ordered Sc0.4In0.2Al0.4N (space group No. 139), uniaxial [001] strain of +2% by PBEsol (remark: doubtful) → reciprocal of the direction-averaged inverse hole effective mass 0.446 m_0
ordered Sc0.5Ga0.25Al0.25N (space group No. 44) by r2SCAN → computed Eg^dir 1.169 eV
Cl4 Cs2 In1 Li1 (space group No. 99) by PBEsol → formation energy -1.66 eV/atom
Ga1 In2 Sb3 (space group No. 20) by MACE-MPA-0 (machine-learned potential) → mean atomic volume 33.8 Å^3/atom
Bi2 Ca1 Mg2 (space group No. 164) by RPBE → mean atomic volume 32.1 Å^3/atom [measured: volume = 29.57 Å³/atom (173 K, diffraction)]
GaSc5N6 (space group P-6m2) by PBEsol → reciprocal of the direction-averaged inverse hole effective mass 0.306 m_0
TiSiO4 (space group Pnc2), -1% biaxial strain in the (001) plane by rigid-ion Morse (force field) (remark: doubtful: it relaxed to a cell whose proportions differ from the given one's by over 8%) → E_strain 3.006 meV/atom, average in-plane stress (tensile positive) -4.953 GPa
alpha-LiAlO2 (space group R-3m), -2.4% biaxial strain in the (0001) plane by PBEsol → mean atomic volume 7.7 Å^3/atom [measured: unstrained LiAlO2 (P41212): volume = 10.43 Å³/atom (345 K, diffraction)]
Al2 As3 Ga1 (space group No. 9) by PBEsol → crystal density 4.220 g/cm³, mean nearest-neighbour distance 2.456 Å, lattice parameter along the a axis 6.951 Å, unit-cell parameter b 12.04 Å, unit-cell edge length c 6.951 Å, ∠(a, c) of the conventional cell 109.5 °
Ti5Nb2C3N4 (space group R3m) by vdW-DF-cx → computed VBM–CBM gap 0.00 eV
ordered Cd0.5Zn0.5Al2O4 (space group No. 216) by PBEsol (remark: doubtful: it includes the strain energy of another functional's geometry) → formation energy -2.56 eV/atom
wurtzite ZnTe, ε_biax = +2.4% in the (0001) plane by PBE+D3(BJ) → E_strain 9.359 meV/atom, average in-plane stress (tensile positive) 2.338 GPa
ordered Si0.5Sn0.5 (space group No. 156) by RPBE → D(E) averaged from about 0.2 eV below to about 0.2 eV above EF 0.161 states/eV per atom
O2 Si1 (space group No. 46), external pressure of 4 GPa by HSE06@PBE → computed Eg^dir 7.874 eV [measured: O2 Si1 (P42/mnm) at ambient pressure: optical gap = 8.75 eV (single crystal, 290 K, optical absorption threshold)]
ordered Hf0.5Zr0.5MoN2 (space group No. 25), ε_biax = -2% in the (001) plane by r2SCAN → maximum first-shell bond length around nitrogen 2.237 Å, lattice strain perpendicular to the (001) planes 1.281 %
C1 Ge1 Si2 (space group No. 8), uniaxial [100] strain of +2% by PBE → maximum first-shell bond length around silicon 2.467 Å, mean transverse strain ε_trans -0.417 %
Bi1 Lu1 O1 S2 (space group No. 129) by PBE+D3(BJ) → stiffness matrix element C33 95.94 GPa, stiffness matrix element C44 12.04 GPa, νH 0.317
MgSnO2 (space group P4mm) by PBEsol+D3 → mean atomic volume 16.5 Å^3/atom
C1 N1 Ti2 (space group No. 59) by MACE-MPA-0 (machine-learned potential) → mean atomic volume 9.8 Å^3/atom
BaPbSn2O6 (space group P4/mmm) by PBEsol → lattice parameter along the a axis 4.107 Å, unit-cell edge length c 8.204 Å, crystal density 8.136 g/cm³, mean nearest-neighbour distance 2.216 Å
N3 Ti1 Zr2 (space group No. 12), uniaxial [010] strain of -0.8% by PBE → D(E) averaged from about 0.4 eV below to about 0.4 eV above EF 0.374 states/eV per atom, E_strain 0.826 meV/atom, applied uniaxial stress (σ > 0 for tension) -2.877 GPa
Cd5S2Se3 (space group I-4m2) by r2SCAN (remark: doubtful: it includes the strain energy of another functional's geometry) → formation energy -0.76 eV/atom
Ba1 F1 N1 Zn1 (space group No. 129) by PBE → crystal density 5.944 g/cm³, mean nearest-neighbour distance 2.390 Å, lattice parameter along the a axis 3.825 Å, unit-cell edge length c 9.000 Å, mean N-site bond distance (CN = 4) 2.197 Å
Bi1 Cu1 O1 Te1 (space group No. 129), ε_biax = +1% in the (100) plane by PBEsol → mean atomic volume 19.3 Å^3/atom
NiAl2In (space group P2/m), +1.2% biaxial strain in the (001) plane by PET-OMAD-S (machine-learned potential) → E_strain 1.654 meV/atom, average in-plane stress (tensile positive) 1.331 GPa
TiMoCoAl5 (space group P4/mmm) by PBE → D(E) averaged from about 0.2 eV below to about 0.2 eV above EF 0.741 states/eV per atom, G_VRH 64.63 GPa, isotropic Young's modulus in the Voigt–Reuss–Hill (VRH) scheme 167.2 GPa, stiffness matrix element C11 184.1 GPa, stiffness matrix element C12 151.5 GPa, stiffness matrix element C13 79.18 GPa
Sb1 Sc1 Te3, ultrathin sheet by PBEsol+SOC → reciprocal of the direction-averaged inverse hole effective mass 0.476 m_0
TaTi3Si4 (space group Pmmm), -0.8% biaxial strain in the (001) plane by PET-OMAD-S (machine-learned potential) → E_strain 1.241 meV/atom, average in-plane stress (tensile positive) -1.686 GPa
Sr2FeBiO6 (space group P4/mmm) by HSEsol → magnetization M 0.48 Bohr magnetons per atom
Bi2 S3, ultrathin sheet, strained +1% along both in-plane axes by r2SCAN → lowest zone-center optical phonon frequency (negative if imaginary) 27.62 1/cm
CsCl-type LiAg (space group Pm-3m) by WC (remark: doubtful) → mean carrier speed at the Fermi energy 8.776 10⁵ m/s
O7 Pb2 Sb2 (space group No. 227), uniaxial [110] strain of -1% by PET-OMAD-S (machine-learned potential) → mean atomic volume 14.0 Å^3/atom [measured: unstrained O7 Pb2 Sb2 (Fd-3m): volume = 12.78 Å³/atom (diffraction)]